Q: What does r²SCAN give for KNaH2 [P4/mmm]?
A: The calculated VBM–CBM gap is 3.02 eV.

Task: estimate the LDA result for hexagonal ZnS.
Answer: calculated VBM–CBM gap 2.21 eV
Measurements on it find a band gap of 3.91 eV (2H, 2 K, gap at Gamma).

Task: estimate the optB88-vdW result for 2H-WS2.
Answer: average volume per atom 18.3 Å^3/atom
In experiments on it, the volume is 17.68 Å³/atom (diffraction).

Q: What does vdW-DF-cx give for K2ClBr [R-3m] (+1.5% [11-20] uniaxial strain)?
A: The average volume per atom is 33.9 Å^3/atom.

Q: What does LDA give for CuInO2 [P3m1] (biaxial ε∥ = -0.75%, (0001) plane)?
A: The average volume per atom is 13.2 Å^3/atom.
As measured, unstrained CuInO2 (R-3m) has a volume of 13.60 Å³/atom (diffraction).

Task: estimate the PET-MAD-S 1.6 (machine-learned potential) result for HfRuP [P-62m] (biaxial ε∥ = -1%, (11-20) plane).
Answer: E_strain 3.136 meV per atom and avg. in-plane stress (+ = tension) -3.480 GPa

Q: What does PBE give for Sc2InN3 [P-3m1] (biaxial ε∥ = +2.4%, (0001) plane)?
A: The strain perpendicular to the (0001) plane is -1.167 %.

Q: What does PBE give for ScGeSbTe4 [Cmme]?
A: The first-shell Sc bond distance (max.) is 2.980 Å.

Task: estimate the SevenNet-l3i5 (machine-learned potential) result for Cu2SnS3 [Cm].
Answer: average volume per atom 20.6 Å^3/atom
When Cu2SnS3 (Cc) is measured, the volume is 20.06 Å³/atom (293 K, diffraction).

Task: estimate the PBE+D3(BJ) result for VTaSe4 [P-6m2] (biaxial ε∥ = +1.6%, (0001) plane).
Answer: average volume per atom 20.3 Å^3/atom

Task: estimate the PBEsol result for Cd3ZnS3Se [R3m] (+2.4% biaxial strain in the (10-10) plane, other dimensions held).
Answer: lowest Γ-point phonon frequency excluding acoustic modes (imaginary reported as negative) 53.82 cm⁻¹

Q: What does HSE06 give for a sheet of GeI2?
A: The calculated VBM–CBM gap is 2.77 eV.

Task: estimate the PBEsol result for MgCd2Hg3S6 [P3m1].
Answer: average electron effective mass 0.06 m0

Task: estimate the PET-OMat-S (machine-learned potential) result for MgY2S4 [P-6m2].
Answer: lowest Γ-point phonon frequency excluding acoustic modes (imaginary reported as negative) 40.99 cm⁻¹

Q: What does RPBE give for a sheet of GeSb2SeTe3 (-1.2% in-plane biaxial strain) (remark: doubtful)?
A: The VBM depth below vacuum is 4.70 eV.

Q: What does HSE03 give for CuPt-ordered In2PAs (+3% biaxial strain in (0001), no Poisson relaxation) (remark: doubtful: the gap is so narrow that the bands may be crossed or inverted)?
A: The calculated min. direct gap is 0.159 eV.